Computed values

With PBEsol+SOC, we obtain for monoclinic cesium molybdenum oxide CsMoO3 [P2_1/m] a maximum atom-resolved spin moment of 0.861 μB and a largest absolute orbital contribution to an atom's magnetic moment of 0.027 μB. Experimentally, FeO (Fm-3m) has an ordered moment of 4.03 μB (for Fe, for the composition Fe₀.₉₉O, at 8 K, by neutron diffraction, on a powder). With HSEsol, we obtain for wüstite (iron(II) oxide) a maximum atom-resolved spin moment of 3.713 μB. Calculations on rhombohedral barium nickel oxide Ba6Ni5O15 [R32] with DFT (PBEsol) yield a maximum atom-resolved spin moment of 1.482 μB. As measured, UAsTe (UGeTe type, I4/mmm) has an ordered moment of 1.6 μB (for U). Calculations on tetragonal UAsTe [P4/nmm] with HISS yield a maximum atom-resolved spin moment of 2.481 μB. Calculations on a tetragonal Cs2RhF4Cl2(100) slab [I4/mmm] (3.5 Å thin film) with HSE06 hybrid DFT yield a maximum atom-resolved spin moment of 0.703 μB. Calculations on a (010) film of LiFePb2O6 (about 8 Å thick (on the ordered crystal's own axes), with Zr for the outermost Pb) with BEEF-vdW yield a maximum atom-resolved spin moment of 2.845 μB. As measured, NaCrSe2 (R-3m) has an ordered moment of 2.3 μB (for Cr, neutron diffraction). With HSE03, we obtain for NaCrSe2 [R3m] a maximum atom-resolved spin moment of 3.169 μB. With rVV10, we obtain for an atomically thin sheet of monoclinic magnesium vanadium iodide Mg2VI6 [C2/m] (1L nanosheet) a maximum atom-resolved spin moment of 2.741 μB. Calculations on a Cu dopant on a Mn site in monoclinic Mn2GeBr6 [C2/m] (site fraction 1/8) with revM06 (remark: doubtful) yield a maximum atom-resolved spin moment of 4.609 μB. With DFT (PBEsol), we obtain for a Na dopant on a Ba site (site 2 of 2) in trigonal barium hafnium tin oxide Ba3HfSn2O9 [P-3m1] (site fraction 1/9) a maximum atom-resolved spin moment of 0.045 μB. With LMBJ, we obtain for monoclinic calcium titanium fluoride CaTiF5 [C2/c] a maximum atom-resolved spin moment of 0.922 μB. Calculations on a monoclinic Li2MnTeO6(100) slab [C2] (7.1 Å thin film) with HISS yield a maximum atom-resolved spin moment of 2.756 μB. Calculations on a tetragonal intermetallic MnIr4(001) slab [I4/m] (3.8 Å thin film) with r2SCAN meta-GGA (remark: not the ground state) yield a maximum atom-resolved spin moment of 4.351 μB. Calculations on the (10-10) surface of Rb2PuCl6 [P-3m1] (12.5 Å film) with DFT (PBEsol) yield a maximum atom-resolved spin moment of 3.934 μB. With r2SCAN+D3(BJ)-ATM, we obtain for Li2MoOF5 [Cm] a maximum atom-resolved spin moment of 0.537 μB. Calculations on a cubic intermetallic VMnAl2(110) slab [F-43m] (16.6 Å thin film) with r2SCAN+rVV10 (remark: doubtful) yield a maximum atom-resolved spin moment of 3.353 μB. Calculations on a Re dopant on a Mg site in orthorhombic magnesium silicon nitride [Pna2_1] (25% Re substitution) with r2SCAN+D3(BJ)-ATM (remark: doubtful: differences from other cells or methods may come from unequal k-meshes, smearings or other settings) yield a maximum atom-resolved spin moment of 0.451 μB. Calculations on Ca2MnSbO6 [C2/m] with MS-PBEl (remark: not the ground state) yield a maximum atom-resolved spin moment of 3.647 μB. With PBEsol+SOC, we obtain for tetragonal strontium copper fluoride SrCuF4 [I4/mcm] a maximum atom-resolved spin moment of 0.692 μB and a largest absolute orbital contribution to an atom's magnetic moment of 0.136 μB. With r2SCAN+rVV10, we obtain for a trigonal cesium strontium manganese bromide Cs2SrMnBr6(10-10) slab [P-3m1] (6.7 Å thin film) a maximum atom-resolved spin moment of 4.606 μB. With r2SCAN+D3(BJ), we obtain for tetragonal neodymium oxybromide (NdOBr) [P4/nmm] (remark: doubtful: the cells may be in different spin or electronic states, so their differences needn't come from the stated change) a maximum atom-resolved spin moment of 2.727 μB. With HSE06 hybrid DFT, we obtain for a vanadium dopant on a Ti site in tetragonal perovskite lead titanate (12.5% V substitution) (remark: doubtful: differences from other cells or methods may come from unequal k-meshes, smearings or other settings) a maximum atom-resolved spin moment of 0.773 μB. Calculations on As substituting for Se in Ba2Ag2NiO2Se2 [I4/mmm] (1 in 8) with HISS yield a maximum atom-resolved spin moment of 1.746 μB. Calculations on A-site-ordered perovskite YCr4Cu3O12 with HSE06 hybrid DFT (remark: doubtful) yield a maximum atom-resolved spin moment of 2.281 μB.